| formula | symmetry | case | measured | theory | remark | result |
|---|---|---|---|---|---|---|
| Ti6ZnAs2 | #157 | neutral Ti-on-Zn antisite defect, 54-atom supercell, referenced to the pure elements | - | PET-MAD-S 1.6 (machine-learned potential) | - | E_form 0.9 eV |
| Cu3AsS4 | #215 | Be incorporated on the Cu sublattice, 1 of 12 replaced | - | PET-OMat-S (machine-learned potential) | - | substitutional energy -1.2 eV |
| BaBi2O4 | #166 | atomically thin sheet, 2 layers thick | - | r²SCAN+D3(BJ) | - | IP 4.7 eV |
| La3In2 | - | film with its surfaces parallel to the (010) planes, ~7 Å thick, outermost In replaced by Al | - | v2-sregTM | - | DOS near E_F (about ±0.2 eV) 1.188 states/eV per atom |
| TiMo2Pt | #131 | neutral Ti monovacancy, simulation box of 32 atoms | - | GGA-PBEsol | - | DOS near E_F (about ±0.4 eV) 1.089 states/eV per atom |
| CaMgLa2 | #99 | (1 1 0) facet, d_slab = 7.8 Å | - | DFT-LDA | doubtful | DOS near E_F (about ±0.2 eV) 1.391 states/eV per atom |
| RuNi4Al5 | P4/mmm | (110) surface, 8.3 Å film | - | GAM | doubtful: it includes the strain energy of another functional's geometry | surface energy per unit area 2.3 J/m^2 |
| wolframite-type InVO4 | P2/c | Nb substituting for V, 1 in 4 | - | HSE | - | calculated largest energy gap near the Fermi level 3.335 eV; calculated energy of the lowest unoccupied state relative to the highest occupied state 3.335 eV |
| Ti5Ge3 | P63/mcm | Sc substituting for Ge, 1 in 12 | - | HSE | - | substitutional energy 4.1 eV |
| Au2AgIn | #119 | - | - | HSEsol+SOC | - | calculated bandgap energy 0.0 eV |
| LaTaN2O | #26 | neutral O self-interstitial, 40-atom supercell, referenced to the pure elements | - | vdW-DF2 | doubtful: it includes the strain energy of another functional's geometry | E_form 0.0 eV |
| Cd2ZnSe3 | #44 | (0 1 0) facet, d_slab = 12.6 Å | bulk Cd2ZnSe3 (alloy, P63mc): band gap 1.99 eV (295 K, photoluminescence) | HSE | - | calculated direct gap E_g,dir 2.123 eV |
| Pb6S2SeTe3 | #5 | neutral S monovacancy (site 2 of 2), 36-atom supercell, referenced to the pure elements | - | r²SCAN | - | E_form 2.5 eV |
| TaPt | #63 | - | - | GGA-PBEsol | - | minimum optical phonon frequency ω_min at the Γ point (imaginary modes negative) 87.05 cm^-1 |
| MgIn2As2 | - | film with its surfaces parallel to the (10-10) planes, ca. 10 Å thick, in the ordered crystal's own setting | - | r²SCAN | - | calculated bandgap energy 0.0 eV |
| Ba2Sr4Te5S | #2 | - | - | GGA-PBEsol | doubtful | average electron effective mass 0.36 m_0 |